[SevenNet-l3i5 (machine-learned potential)] Ti3ZnAlIn (I4/mmm): Hill-averaged shear modulus GH = 34.43 GPa, modulus of elasticity (Hill average) = 93.93 GPa, highest zone-center phonon frequency of the computed cell = 256.6 cm⁻¹, energy relative to the composition-weighted average of Ti3ZnAl2 and Ti3ZnIn2 in their P4/mmm forms = 7.614 meV/atom, ν (Hill average) = 0.364, polycrystalline P-wave velocity = 5.305 km/s
[LDA] GaTi3 (P63/mmc), lattice parameters set to Ti3Sn values: average DOS within approximately ±0.2 eV of the Fermi level = 0.999 states/eV per atom
[vdW-DF2] Br2ClCs3 (Immm): mean atomic volume = 48.4 Å³/atom
[PET-OMAD-S (machine-learned potential)] Al4Ir5Nb (P4/mmm): Hill-averaged shear modulus GH = 116.0 GPa, modulus of elasticity (Hill average) = 298.8 GPa, elastic stiffness coefficient c11 = 395.6 GPa, elastic stiffness coefficient c12 = 134.2 GPa, elastic stiffness coefficient c13 = 180.2 GPa, elastic stiffness coefficient c33 = 326.8 GPa
[r2SCAN] Nb2MoZn (P4/mmm): average DOS within approximately ±0.2 eV of the Fermi level = 0.460 states/eV per atom
[PBEsol] V2Co3 (I4/mmm): net magnetization = 0.36 Bohr magnetons per atom
[HSE06] Cd3Mg (I4/mmm), lattice parameters set to MgAg3 values: average DOS within approximately ±0.2 eV of the Fermi level = 0.254 states/eV per atom, average Fermi velocity = 13.35 10⁵ m/s
[SevenNet-l3i5+D3(BJ) (machine-learned potential)] CaS4Sb2 (R-3m): lowest ω_opt(Γ) (< 0 if imaginary) = 34.78 cm⁻¹
[r²SCAN+D3(BJ)] HfSnPtSe6 (R3): CBM effective mass = 1.22 mₑ
[r²SCAN+SOC] AgCuLa (P4/nmm): E_form = -0.13 eV/atom
[rSCAN] LaYS2 (R3m): mean atomic volume = 23.6 Å³/atom
[HSE06] zinc-blende mercuric selenide: mean atomic volume = 29.6 Å³/atom [measured: volume = 28.07 Å³/atom (diffraction)]
[LDA] Sr2AuGa3 (P-6m2): average DOS within approximately ±0.2 eV of the Fermi level = 0.572 states/eV per atom
[HSE06] Pt6Si4Ti (P-6m2): lowest ω_opt(Γ) (< 0 if imaginary) = 44.79 cm⁻¹
[r2SCAN] Mg2CdSe2Te (Cmc21), -2% uniaxial strain along [100]: unit-cell parameter a = 12.87 Å, unit cell dimension b = 7.598 Å, unit-cell parameter c = 7.123 Å, theoretical density = 4.257 g cm⁻³, mean NN distance = 2.622 Å, minimum first-shell distance around Mg = 2.572 Å
[r2SCAN] Ir2PtNiAl2 (P4mm), on the lattice of Co2PtNiAl2: average DOS within approximately ±0.2 eV of the Fermi level = 0.602 states/eV per atom